DFT results

K2TaTcO5F in Cmmm | r²SCAN | maximum on-site magnetic moment: 1.32 μ_B | spontaneous magnetization: 0.00 T | magnetic energy difference ΔE = E$_{other}$ − E$_{FM}$ (lowest-energy other order): -429 meV per magnetic atom
Al$_{3}$RhO$_{6}$ in R3 | r²SCAN | net magnetic moment μ: 0.0 μB/atom
Pd$_{2}$Tl$_{2}$Sn in P$\bar{3}$m1, spin-restricted | r²SCAN+rVV10 | volume: 21 A^3/atom
Ni$_{4}$RhIn in P3m1, (11$\bar{2}$1) slab | r²SCAN | E$_{surf}$: 1.7 J/m2
Sr$_{2}$LaTaO$_{6}$ in P2$_{1}$/c | derived from the RPA on formation and cohesion (on r²SCAN's orbitals) | random-phase approximation (RPA) formation energy E$_{f}$ normalized per O atom: -5.56 eV
GdTaB$_{4}$ in P6/mmm, compare: mixture | BEEF-vdW | DFT formation energy E$_{form}$ (BEEF-vdW): -0.703 eV per atom | standard deviation σ$_{BEEF}$ of the formation energy E$_{f}$: 0.092 eV per atom | ensemble spread of the energy of decomposition into competing phases: 36 meV per atom | share of ensemble functionals that energetically favor it over the mixture of competing phases: 89 %
Hf$_{20}$Zr$_{6}$CoC$_{27}$ in Fm$\bar{3}$m | r²SCAN | calculated electronic band gap: 0.0 eV
ZrO$_{2}$ in C2/m | HSE06 | calculated smallest valence-to-conduction band separation at the same k-point: 6.25 eV | calculated band gap with SOC: 6.08 eV [expt.: ZrO2 (monoclinic, P21/c): smallest direct gap = 5.3 eV (electron energy loss spectroscopy); ZrO2 (phase not stated): band gap = 5.8 eV (gate oxide)]
MgGeBi$_{2}$ in I$\bar{4}$2d | r²SCAN+rVV10 | B$_{0}$: 39 GPa
Mn3FePd4 in Cmmm | r²SCAN | net magnetic moment μ: 0.1 μB/atom
Fe$_{3}$In$_{2}$GaO$_{9}$ in P6$_{3}$/mcm | r²SCAN+U | energy gain ΔE of the lowest spin order identified, collinear or noncollinear, vs. the candidate's own order: 16.1 meV per magnetic atom | energy gain of noncollinear order at fixed geometry: 19.5 meV per magnetic atom | angle between the nearest non-collinear spins: 120 degrees | noncollinear (NCL) energy gain ΔE vs. the lowest collinear (CL) state: 16.0 meV per magnetic atom | stabilisation energy of non-coplanar magnetic order with respect to the lowest-energy planar or collinear order: 0.0 meV per magnetic atom | energy gain of the most stable spin configuration, collinear or otherwise, over ferromagnetic alignment: 234 meV per magnetic atom
Nb2O3 in C2/c, (100) surface | r²SCAN | E$_{surf}$: 1.4 J/m2
Cs2Ga6Ge3Te14 in P-3m1, (11-20) surface | r²SCAN+rVV10 | E$_{surf}$: 0.3 J/m2
NiTi$_{2}$V$_{2}$N$_{3}$ in P$\bar{3}$m1 | r²SCAN | crystallographic density D$_{x}$: 6.15 g/cm³ | formation energy ΔE$_{cp}$ relative to the most competing phases: 206 meV per atom | atomization energy per atom: 5.91 eV per atom | electronic density of states at the Fermi level N(E$_{F}$): 0.73 per eV per atom
Ba$_{5}$B$_{29}$O$_{4}$ in P2$_{1}$/c | r²SCAN | net magnetic moment μ: 0.0 μB/atom
TiTaCr4 in F-43m | r²SCAN | crystallographic density D$_{x}$: 9.00 g/cm³ | atomization energy per atom: 4.38 eV per atom | electronic density of states at the Fermi level N(E$_{F}$): 0.537 per eV per atom
NaMgSiF$_{7}$ in Imma | r²SCAN | calculated electronic band gap: 8.4 eV
wurtzite LiBr | the RPA on a second structure type (on r²SCAN's orbitals) | random phase approximation (RPA) energy difference, rocksalt (RS) minus this structure: 4 meV per atom | magnitude of the RPA total-energy difference relative to the rocksalt (B1) phase: 4 meV per atom
LiMgCo$_{3}$Sn$_{3}$ in P$\bar{3}$m1 | r²SCAN | net magnetic moment μ: 0.0 μB/atom
PbCd3O2(OH)4F2 in P2/m | r²SCAN+rVV10 | B$_{0}$: 104 GPa
TmScCr$_{4}$Si$_{4}$ in P4/mmm | r²SCAN | volume: 16 A^3/atom
monoclinic ScOF | derived from VASP (r²SCAN) and from the RPA on formation and cohesion (on r²SCAN's orbitals) | random-phase approximation energy of formation relative to the DFT value: 0.06 eV per atom
Ag$_{2}$Zn$_{2}$SiO$_{5}$ in P1 | r²SCAN | calculated electronic band gap: 1.4 eV
HfTiCrMn$_{3}$ in R3m, double counting: fixed, bands: pbesol, kelvin: 600 | PBEsol+DMFT at 600 K with a fixed double counting, paramagnetic | paramagnetic DMFT band gap: 0.0 eV | correlation-induced mass enhancement calculated with DMFT: 1.94 | γ per formula unit (DMFT): 45.2 mJ/(mol K²) | largest PM-state long-lived site magnetic moment along one axis calculated with DMFT: 0.98 μ_B | largest equal-time local moment along one axis in DMFT: 2.30 μ_B
CaYNiF7 in Pnma | r²SCAN+U (remark: the magnetic order is undecided) | net magnetic moment μ: 0.0 μB/atom
Hf3Mo2N3 in I4/mmm | r²SCAN | net magnetic moment μ: 0.0 μB/atom
AlGeBi in P1 | r²SCAN+rVV10 | net magnetic moment μ: 0.0 μB/atom
CuSiO$_{3}$ in Pmma | r²SCAN+U | calculated electronic band gap: 2.5 eV [expt.: CuSiO3 (dehydrated dioptase, R-3): band gap = 3.52 eV (powder, 300 K, UV-VIS reflectance)]
SrMo$_{6}$Se$_{6}$ in P$\bar{6}$ | HSE06 | calculated electronic band gap: 0.4 eV
CaPd$_{5}$C$_{3}$ in P2$_{1}$/c | r²SCAN (remark: the magnetic order is undecided) | net magnetic moment μ: 0.1 μB/atom
Pd$_{2}$CuHg in P4/mmm, (001) slab | r²SCAN | E$_{surf}$: 1.2 J/m2
Bi3NbO5 in I4mm | r²SCAN+rVV10 | volume: 18 A^3/atom